Computed values

With r²SCAN, we obtain for WMoS2Se2 (P-6m2) a harmonic average of the effective mass of holes over crystal directions of 0.718 m_e. Experiment gives SnO2 (P42/mnm) an optical gap of 3.63 eV (powder, diffuse reflectance). Calculations on cubic fluorite SnO<sub>2</sub> with r²SCAN yield a calculated E<sub>g</sub>^dir of 1.723 eV. Calculations on SrCaRu<sub>2</sub>O<sub>6</sub> (I-42m) with GGA-PBEsol (remark: doubtful: it includes the strain energy of another functional's geometry) yield a formation energy from the elements of -1.99 eV/atom. With PBE+U, we obtain for Pb3Zr2SnO9 (Amm2) (on the lattice of Pb3Zr2TiO9) a calculated band gap of 2.72 eV.